KAgF2 (P-3m1) / HSE06@PBE / computed band gap 3.69 eV
orthorhombic niobium(V) oxide (No. 59) / r2SCANh / computed band gap 3.36 eV [experimental value: Nb2O5 (amorphous): band gap = 3.4 eV]
CaZrO2S (P4/mmm) / DFT (PBEsol) / computed band gap 1.79 eV
trigonal ordered Si₀.₅Ge₀.₅ (No. 164), biaxially strained by -2.4% in the (0001) plane / rev-vdW-DF2 (remark: doubtful: so small a gap may close between the k-points) / computed band gap 0.06 eV [experimental value: Si0.5Ge0.5 (alloy, amorphous): optical gap = 1.45 eV (film, hydrogenated a-Si,Ge:H, about 50 at.% Ge, glow discharge, Tauc plot)]
monoclinic Sc₅AlN₆ (No. 12), [100] axis strained uniaxially by -1% / DFT (PBE) / computed band gap 0.18 eV
HfSiTe, sheet / HSE06 hybrid DFT / computed band gap 0.00 eV
rhombohedral AlB₂N₃ (No. 155) / r2SCAN meta-GGA / computed band gap 2.70 eV
HfMoN2 (P-6m2), -3% uniaxial strain along [1-100] / r2SCAN meta-GGA / computed band gap 0.00 eV
Be2YN2Cl (P-6m2), on the lattice of Be2ScN2Cl / GW (G0W0 from LDA) / computed band gap 2.45 eV
orthorhombic ordered Ga₀.₅Al₀.₅P₀.₅Sb₀.₅ (No. 25) / HSE06 hybrid DFT (remark: doubtful: the step to a band edge, which was taken from another method's bands, may not hold here) / computed band gap 0.99 eV
cubic SnTiO₃, cell parameters taken from PbTiO₃ / HSE06 hybrid DFT / computed band gap 2.03 eV [experimental value: unstrained SnTiO3 (R-3): band gap = 1.82 eV (powder, diffuse reflectance)]
monoclinic TeCrO₆ (No. 6) / DFT-LDA / computed band gap 0.77 eV
Al2BN3, sheet, -2% biaxial strain in its plane / HSE06@PBE / computed band gap 4.47 eV
AlH3 (R-3c) / r2SCAN meta-GGA / computed band gap 3.06 eV [experimental value: optical gap = 3.72 eV (powder, UV-vis diffuse reflectance absorption edge)]
monoclinic GaAl₂AsSb₂ (No. 6), shear strain of +2.25% between the [010] and [100] directions / SCAN / computed band gap 0.56 eV
monoclinic ordered HfSnS₃.₅Te₀.₅ (No. 8), external pressure of 2 GPa / HSE06 hybrid DFT / computed band gap 0.55 eV
rhombohedral BaAl₂HfO₆ (No. 155) / revPBE / computed band gap 3.42 eV
orthorhombic AgBiO₂ (No. 26), biaxially strained by -1% in the (001) plane / DFT (PBE) / computed band gap 0.87 eV
monoclinic zinc tantalate (No. 12) / MS2 / computed band gap 4.03 eV [experimental value: ZnTa2O6 (Pbcn): band gap = 4.36 eV]
orthorhombic zinc metasilicate (No. 72) / HSE03 / computed band gap 5.04 eV
orthorhombic Ge₂N₂O (No. 36), [010] axis strained uniaxially by +2% / HSE06@PBE / computed band gap 4.07 eV
trigonal ordered Mg₀.₅Cd₀.₅S (No. 156), cell parameters taken from MgCdSe₂ / PBE0@PBE / computed band gap 3.08 eV
rhombohedral ordered In₀.₂Ga₀.₈As₀.₂Sb₀.₈ (No. 160), biaxially strained by -2% in the (0001) plane / DFT (PBEsol) / computed band gap 0.00 eV
orthorhombic ordered In₀.₅Al₀.₅P₀.₅As₀.₅ (No. 25) / PBE0 / computed band gap 2.26 eV